DFT results

At the PBE level, B20 rhenium monosilicide shows a unit-cell edge length a of 4.798 Å. Experiment gives ReSi (P213) a = 4.775 Å (FeSi type). According to rev-vdW-DF2, hexagonal chromium disilicide has an E_f of -0.3 eV atom⁻¹. Experimentally, CrSi2 (P6222) has a formation enthalpy of -23.1 kcal/mol (298 K). According to r2SCAN0, Reuss's bound, as under hydrostatic pressure, sphene (calcium titanium silicate) (C2/c) has a bulk elastic modulus of 140 GPa. When it is measured, the bulk modulus is 131.4 GPa (titanite structure, A2/a, isothermal, high-pressure phase, fit to data above 3.6 GPa, K' fixed at 4, high-pressure X-ray diffraction). At the r²SCAN level, AlOCl (aluminum oxychloride) (Pmmn) shows a unit-cell edge length a of 3.148 Å, a b lattice parameter of 3.620 Å and a lattice parameter c of 8.085 Å. When it is measured, a = 3.61, b = 3.62, c = 7.67 Å (diffraction, on the paper's own axes). At the r²SCAN level, AlSb (aluminum antimonide) shows a unit-cell edge length a of 6.177 Å. In the lab, AlSb (F-43m) shows a = 6.136 Å (sphalerite, 298 K). At the r2SCANh level, InNbO6Sr2 (P2_1/c) shows an electronic part of the relative permittivity (ε_el) of 4.12. According to r2SCAN+rVV10, B11 TiAu (P4/nmm) has an E_coh of 4.84 eV atom⁻¹. At the vdW-DF3-opt2 level, GaKSe4Sn (I222) shows a calculated band gap E_g of 1.4 eV. Experimentally, GaKSe4Sn (γ, cubic, Pa-3) has a band gap of 2.1 eV. According to r2SCAN0, B1 strontium selenide has a volume per atom of 31 Å³ per atom. In experiments on it, the volume is 30.23 Å³/atom (diffraction). At the HSE06 level, β-silver iodide (structure relaxed with r2SCAN+rVV10) shows a calculated band gap E_g of 2.5 eV. When it is measured, the band gap is 2.8 eV (wurtzite, 300 K). According to evGW0, CaZn2N2 (P-3m1) (on the r2SCAN structure) has a calculated band gap E_g of 2.1 eV. When it is measured, the band gap is 1.98 eV (trigonal, isostructural to CaMg2N2, ceramic, 10 K, photoluminescence). According to PBEsol, tetragonal Na3PS4 (P-421c) has a unit-cell edge length a of 6.894 Å and a lattice parameter c of 7.031 Å. Measurements on it find a = 6.952, c = 7.076 Å (tetragonal, diffraction).